DFT results

Within MS-B86bl, Ag1 Cu3 Ga4 Pt8 [Immm] (at 5 GPa) is found to have a density of states within about 0.4 eV of the Fermi level of 0.260 states/eV per atom. As5 Ga1 Se6 Te3 [P3m1] (-3% equibiaxial strain in (0001)) was studied in SOGGA, where its calculated band gap equals 0.00 eV. Within r2SCAN meta-GGA, Hf3 Si4 Ta3 [Amm2] is found to have a longest distance from Ta to its first shell of neighbours of 2.726 Å. SrPdCl6 [R-3] was studied in DD-PBE0, where its calculated band gap equals 3.11 eV. Within DFT (PBEsol), Nb5Mn4Cu [P4/mmm] is found to have a formation energy of -0.08 eV per atom. Experimentally, ZnS (16-layer polytype, P63mc) at ambient pressure has a volume of 19.78 Å³/atom (diffraction). zinc monosulfide [P63mc] (at 7.5 GPa) was studied in Stillinger-Weber (force field), where its volume equals 18.6 Å³ per atom. Within HSE06 hybrid DFT, bismuth orthoniobate [I41/amd] (remark: doubtful: it includes the strain energy of another functional's geometry) is found to have a formation energy of -2.09 eV per atom. Within evGW@r²SCAN, Cl5 La2 Na2 Sb1 [I4/mmm] is found to have a calculated smallest direct gap of 0.523 eV. Within DFT (PBEsol), Cu8 W1 [I4/mmm] is found to have a density of states within about 0.2 eV of the Fermi level of 0.559 states/eV per atom. Nb3 O8 V1 [Pmmm] (-1.6% uniaxial strain parallel to [100]) was studied in DFT (PBEsol) (remark: doubtful), where its energy relative to the unstrained cell equals 1.853 meV/atom and its uniaxial stress, positive in tension equals -3.501 GPa. Cl2 La2 Sn1 [R-3m] was studied in rVV10, where its volume equals 32.7 Å³ per atom. Within PBEsol+DMFT, Hg1 Mn4 O5 [I4/m] is found to have a largest lasting moment of a d shell in the paramagnet of 4.809 μB and a largest instantaneous moment of a d shell of 4.829 μB. Ca1 Ga1 Sn1 [P63/mmc] was studied in DFT (PBEsol) (remark: doubtful), where its density of states within about 0.4 eV of the Fermi level equals 0.183 states/eV per atom. Within r2SCAN meta-GGA, Ni3 O8 Sr2 [C2/m] is found to have a calculated band gap of 0.78 eV. C1 Si8 Sn1 [R3m] was studied in GFN1-xTB (tight binding), where its volume equals 20.6 Å³ per atom. ordered SiAs0.5P0.5 [Amm2] was studied in r2SCAN meta-GGA, where its density of states within about 0.4 eV of the Fermi level equals 0.189 states/eV per atom. Within rev-vdW-DF2, Hf1 Pt2 S6 [C2/m] is found to have a formation energy of -0.85 eV per atom. Within TASK, Cd1 Mg1 Se6 Zn4 [P3m1] is found to have an electron effective mass of 0.18 electron masses. Within HSE06 hybrid DFT, Cu7 Pd2 Sn3 [Imm2] (in the Ni2Cu7Sn3 lattice) is found to have a density of states within about 0.4 eV of the Fermi level of 0.237 states/eV per atom. Within r2SCAN meta-GGA, Al3 Ca2 Mg1 Ni4 [P-4m2] is found to have a density of states within about 0.2 eV of the Fermi level of 0.550 states/eV per atom. Within r2SCAN meta-GGA, Co1 Fe1 Mn1 Ni5 [P4/mmm] is found to have a density of states within about 0.2 eV of the Fermi level of 0.589 states/eV per atom, a spin polarisation near the Fermi level of -50.97 % and a largest spin moment on one atom of 3.574 μB. Within GFN1-xTB (tight binding), Pt1 Ru7 [P-6m2] is found to have a volume of 14.7 Å³ per atom. When unstrained TaSe2 (P63/mmc) is measured, the volume is 21.58 Å³/atom (diffraction). 2H-tantalum(IV) selenide (+2.4% uniaxial strain parallel to [1-100]) was studied in r²SCAN+D3(BJ), where its volume equals 22.6 Å³ per atom. Within PET-OMat-S (machine-learned potential), Fe5 W1 [P-62m] is found to have a lowest optical phonon at the zone centre (negative if imaginary) of 129.3 cm⁻¹.